Pt (R-3m, No. 166) / r2SCAN meta-GGA / volume: 15.4 Å³ per atom; vs measured: Pt (Fm-3m): volume = 15.08 Å³/atom (diffraction)
TlCrIrO6 (P312) / r2SCAN meta-GGA / volume: 11.8 Å³ per atom
CeSeBr (P21/c) / r2SCAN+rVV10 / volume: 31.5 Å³ per atom
Ba-Cu-Ga compound Ba2CuGa (P21/m, No. 11) / r2SCAN meta-GGA / volume: 32.9 Å³ per atom
CaCu2F11 (I4/mcm) / r2SCAN meta-GGA / volume: 13.5 Å³ per atom
Pd-Ga compound Pd3Ga2 (R-3m, No. 166) / r2SCAN meta-GGA / volume: 14.7 Å³ per atom
ordered Cs0.5Na0.5GeBr3 (C2/c, No. 15) / r2SCAN+rVV10 / volume: 34.4 Å³ per atom
TlBa2LaO5 (Cmc21) / r2SCAN meta-GGA / volume: 17.9 Å³ per atom
C4H6N4O2 (Cmcm, No. 63) / r2SCAN+rVV10 / volume: 8.5 Å³ per atom; vs measured: volume = 9.20 Å³/atom (299 K, diffraction)
lanthanum zinc nitride La6Zn2N (P21/c, No. 14) / r2SCAN meta-GGA / volume: 29.6 Å³ per atom
cobalt manganese selenide CoMn2Se4 (C2/m, No. 12) / r2SCAN meta-GGA / volume: 18.9 Å³ per atom
La4SbSe2S (Imma, No. 74) / r2SCAN+rVV10 / volume: 29.1 Å³ per atom
NbOF3 (P42/mnm, No. 136) / r2SCAN+rVV10 / volume: 13.1 Å³ per atom
rhodium selenide RhSe2 (Pnnm, No. 58) / r2SCAN meta-GGA / volume: 19.3 Å³ per atom; vs measured: RhSe2 (Pa-3): volume = 17.84 Å³/atom (diffraction)
silver manganese fluoride Ag3MnF8 (C222, No. 21) / r2SCAN+U / volume: 16.7 Å³ per atom
Ir5Sn6Bi (I4mm) / r2SCAN meta-GGA / volume: 20.3 Å³ per atom